Computed values

GaNTi$_{2}$ MAX phase | r2SCANh | volume per atom 13 Å³/atom
tetragonal FeIrO$_{4}$ (space group I4$_{1}$md), (100) surface | DFT-r2SCAN | vacuum work function 6.3 eV
monoclinic Ag$_{6}$In$_{3}$Zn (space group P2$_{1}$/m) | DFT-r2SCAN | E$_{f}$ 0.0 eV/atom
tetragonal GaTe (gallium telluride) (space group I4/mmm) | r2SCAN+rVV10 | theoretical energy band gap 0.0 eV; vs experimental value: GaTe (layered, C2/m): band gap = 1.8 eV (0 K)
Pr$_{2}$Rh$_{3}$Ge (space group R$\bar{3}$m, rhombohedral), (11$\bar{2}$6) facet | DFT-r2SCAN | vacuum work function 3.2 eV
Hf6Al2N (space group Fm-3m) | DFT-r2SCAN | volume per atom 19 Å³/atom
monoclinic CsS$_{2}$Sb (space group P2$_{1}$/c), $\mathrm{V_{S}}^{0}$ | DFT-r2SCAN | change in net spin moment caused by a single vacancy 0.00 μB
USi3 (space group Pm-3m) | DFT-r2SCAN | average energy of a set of vacancies 1.45 eV
cubic SnF$_{2}$ (stannous fluoride) (space group Fm$\bar{3}$m) | PBE0 | theoretical E$_{g}$^dir 5.25 eV | density 5.20 g/cc; vs experimental value: SnF2 (C2/c): density = 4.85 g/cm³ (293 K)
kesterite Cu2ZnSnSe4 (space group I-4), (110) surface | r2SCAN+rVV10 | surface energy σ 0.6 J/m2
Ba3Te2O9 (space group P63/mmc), Na on Ba's site | the study of a defect (r2SCAN, along one configuration coordinate) | defect emission linewidth (FWHM) at T = 300 K 0.75 eV | Huang-Rhys factor of the defect 24.6
BaLaAlO4 (space group P212121) | r2SCAN+rVV10 | modulus of rigidity 58 GPa | modulus of elasticity 149 GPa
Cu3AsSe3S (space group Cm) | DFT-r2SCAN | minimum anti-site pair energy 1.07 eV
tetragonal GeTa$_{2}$ (space group I4/mmm) | DFT-r2SCAN | E$_{f}$ -0.2 eV/atom
cubic InNTm$_{3}$ (space group Pm$\bar{3}$m), (100) surface | DFT-r2SCAN (remark: on the Tm2N side of (100), with the saddle 2.31 eV below the gas) | energy barrier for dissociating gaseous N$_{2}$ on the surface (r²SCAN) 0.00 eV
HfMnAs (space group Pnma), (101) surface | r2SCAN+rVV10 | surface energy σ 2.1 J/m2
monoclinic Fe$_{3}$PdSb$_{8}$ (space group P2/m), (110) surface | PET-MAD | machine learning force field (MLFF) energy of nondissociative H$_{2}$O adsorption at MLFF-relaxed geometries -0.48 eV
rhombohedral CaGeN$_{2}$ (space group R$\bar{3}$m) | DFT-r2SCAN | modulus of rigidity 92 GPa | modulus of elasticity 235 GPa
Bi2GeTe4 (space group R-3m) | r2SCAN+D4 | density 7.24 g/cc | E$_{hull}$ (compound itself excluded from the hull) 27 meV atom⁻¹; vs experimental value: density = 7.54 g/cm³ (hexagonal)
tetragonal CuNdOTe (space group P4/nmm) | DFT-HSE06 (remark: 4f levels left out) | theoretical energy band gap 2.2 eV; vs experimental value: band gap = 2.26 eV (293 K, optical absorption edge)
orthorhombic Ca$_{4}$InN (space group Cmcm) | r2SCAN+rVV10 | γ (most stable face and termination) 0.53 J/m2 | work function of the most stable termination of the lowest-energy surface 2.75 eV
hexagonal Mo$_{3}$O$_{8}$Zn$_{2}$ (space group P6$_{3}$mc), $\mathrm{Cu_{Zn}}$ | the study of a defect (r2SCAN, along one configuration coordinate) | Huang-Rhys factor of the defect 12.3 | room-temperature linewidth of the acceptor emission band 0.38 eV
monoclinic Ba$_{2}$O$_{8}$Sn$_{3}$ (space group C2/m) | DFT-HSE06 | B (HSE06) 107 GPa | elastic shear modulus μ at the HSE06 level 39 GPa | E (HSE06) 105 GPa
orthorhombic As$_{3}$Ca$_{3}$Ga (space group Pnma) | DFT-r2SCAN | compression modulus 50 GPa